Computed values

Sr3Ti2SnO9 (strontium titanium tin oxide) in P-3m1, uniaxial [11-20] strain of -3.6%, laterally clamped
functional: GW (G0W0@r2SCAN)
theoretical smallest valence-to-conduction band gap at the same k-point: 4.681 eV

MgHg2Te3 in Cmc21
functional: LDA
theoretical smallest valence-to-conduction band gap at the same k-point: 0.324 eV

Mg2SrWO6 (magnesium strontium tungsten oxide) in C2/m
functional: DD-RSH-CAM+SOC
theoretical smallest valence-to-conduction band gap at the same k-point: 6.259 eV

InAlPAs in P3m1, -4.5% strain applied along the [1-100] axis
functional: HSE06
theoretical smallest valence-to-conduction band gap at the same k-point: 1.893 eV

Mg2SiO4 in Cmc2_1, +1.2% (001) biaxial strain
functional: LDA
theoretical smallest valence-to-conduction band gap at the same k-point: 4.691 eV
experiment: unstrained Mg2SiO4 (forsterite, Pnma): band gap 8.7 eV (300 K, normal-incidence specular reflectance)

KTaO3 (potassium tantalum oxide) in Pm-3m
functional: LDA
theoretical smallest valence-to-conduction band gap at the same k-point: 2.697 eV
experiment: smallest direct gap 4.15 eV (295 K, spectroscopic ellipsometry)

In2Ga5AlAs8 (indium gallium aluminum arsenide) in P3m1, in the unit cell of In2Ga5AlP8
functional: HISS+SOC
theoretical smallest valence-to-conduction band gap at the same k-point: 1.200 eV

CaGa2P2O7 in R32, in the unit cell of CaGa2As2O7
functional: GW (G0W0@r2SCAN)
theoretical smallest valence-to-conduction band gap at the same k-point: 5.765 eV

ZnBr3 (zinc bromide) in C2, in the unit cell of HgBr3
functional: DD-PBE0
theoretical smallest valence-to-conduction band gap at the same k-point: 4.854 eV

zinc blende Si0.5Ge0.5 in F-43m, strained +1.2% in shear between [001] and [110]
functional: r2SCANh
theoretical smallest valence-to-conduction band gap at the same k-point: 2.679 eV
strain energy per atom: 0.747 meV per atom
shearing stress (τ): 0.944 GPa

Pb2MgN6C6O6 in R-3, in the unit cell of Ba2MgN6C6O6
functional: HSE06
theoretical smallest valence-to-conduction band gap at the same k-point: 4.994 eV

ordered AlP0.5As0.5 in P3m1, +1.2% (0001) biaxial strain
functional: PBEsol
theoretical smallest valence-to-conduction band gap at the same k-point: 1.685 eV

NaTlZnS2 (sodium thallium zinc sulfide) in C2/m
functional: evGW0@PBEsol
theoretical smallest valence-to-conduction band gap at the same k-point: 2.552 eV

Sr2AsPS6 in R3
functional: HSE06+D3(BJ)
theoretical smallest valence-to-conduction band gap at the same k-point: 3.609 eV
hole eff. mass (directional harmonic avg.): 1.150 m_0
shear modulus (VRH average): 7.46 GPa
Hill Young's modulus EH: 20.52 GPa
elastic constant C11: 65.61 GPa
elastic constant C12: 35.75 GPa

NbPtGa intermetallic in F-43m
functional: SCAN
theoretical smallest valence-to-conduction band gap at the same k-point: 0.869 eV

GaNbO4 in F-43m
functional: mBEEF
theoretical smallest valence-to-conduction band gap at the same k-point: 5.394 eV